DFT results

At the HSE level, ZrWCoSi2 (space group I-4m2, #119) (-1.5% biaxial strain in the (110) plane) shows a calculated band gap of 0.00 eV.

According to B3PW91, BaVSbO6 (space group P312, #149) has a calculated band gap of 3.36 eV.

At the PBEsol+DMFT level, NbAl (space group P-6m2, #187) shows a calculated band gap of 0.00 eV.

According to HSE, Sc4SnC2Sb (space group P-6m2, #187) has a calculated band gap of 0.00 eV.

According to HSE, PtCo2Cu3 (space group P-6m2, #187) has a calculated band gap of 0.00 eV.

At the PBEsol+SOC level, Sc3Pd2Cu (space group P4/mmm, #123) shows a calculated band gap of 0.00 eV.

At the r²SCAN level, Ba2LaNbO6 (space group I4/m, #87) shows a calculated band gap of 3.58 eV.

According to HISS, K3Ag3As2 (space group R-3m, #166) has a calculated band gap of 1.89 eV.

According to AM05, Mn2CdGe (space group I4mm, #107) has a calculated band gap of 0.00 eV.

At the r²SCAN+SOC level, CdAgPt2In2 (space group P-4m2, #115) shows a calculated band gap of 0.00 eV.

At the PBEsol+SOC level, MgPtCuGa (space group F-43m, #216) shows a calculated band gap of 0.00 eV.

According to HSE, InBPSb (space group R3m, #160) has a calculated band gap of 1.07 eV.

According to SCAN0, Mg2GeO4 (space group Imma, #74) has a calculated band gap of 5.92 eV. Experimentally, Mg2GeO4 (spinel, Fd-3m) has an optical gap of 5.1 eV (film, spectroscopic ellipsometry).

At the HSE level, CoAg2SnSe4 (space group I-4) (remark: not the ground state; doubtful) shows a calculated band gap of 0.76 eV.

According to PBEsol+SOC, TiPtZn (space group P-3m1, #164) has a calculated band gap of 0.00 eV.

According to optB86b-vdW, Heusler Co2MnGa (space group Fm-3m, #225) has a calculated band gap of 0.00 eV. Experiment gives Co2MnGa (Fm-3m) a band gap of 0 eV (L2_1 full Heusler, metallic, no gap).

According to HSE, Hg2Zn3Se5 (space group R3m, #160) has a calculated band gap of 0.69 eV.

According to TASK, Al2TeSe4 (space group I4/m) (+2% biaxial strain in the (001) plane, other dimensions held) has a calculated band gap of 2.16 eV.

At the HSE level, CoCu2SiSe4 (space group I-42m, #121) (remark: not the ground state) shows a calculated band gap of 1.56 eV.

At the r²SCAN level, IrPt2 (space group Immm, #71) shows a calculated band gap of 0.00 eV.

At the GGA-PBEsol level, CdHgTe2 (space group Pmm2, #25) shows a calculated band gap of 0.00 eV.

At the HSE level, Ga4BNP4 (space group R3m, #160) shows a calculated band gap of 0.49 eV.

At the HSE level, Ag3Co3Se5S (space group Cm) shows a calculated band gap of 0.68 eV.

At the DFT-LDA level, SnGeSe4 (space group I-4, #82) shows a calculated band gap of 1.28 eV.

According to r²SCAN, SrAu2Ge2 (space group I4/mmm, #139) has a calculated band gap of 0.00 eV.

At the DSH level, Sr2CuInO3S (space group P4/nmm, #129) (+0.8% biaxial strain in the (001) plane) shows a calculated band gap of 2.98 eV. Experimentally, unstrained Sr2CuInO3S (P4/nmm) has a band gap of 2.29 eV (powder, diffuse reflectance).

At the r²SCAN level, ZrLiSi (space group P-6m2, #187) shows a calculated band gap of 0.00 eV.

At the r²SCAN level, Mo3Rh (space group Pm-3n, #223) shows a calculated band gap of 0.00 eV.

At the HSE level, Mg2InN (space group P63/mmc, #194) shows a calculated band gap of 0.00 eV.

According to GGA-PBEsol, MoV2B6 (space group P6/mmm) has a calculated band gap of 0.00 eV.

At the CAM-B3LYP level, GaAl2Sb3 (space group C2221, #20) shows a calculated band gap of 3.79 eV.

According to GGA-PBEsol, Ca4CuZn (space group P4/mmm) has a calculated band gap of 0.00 eV.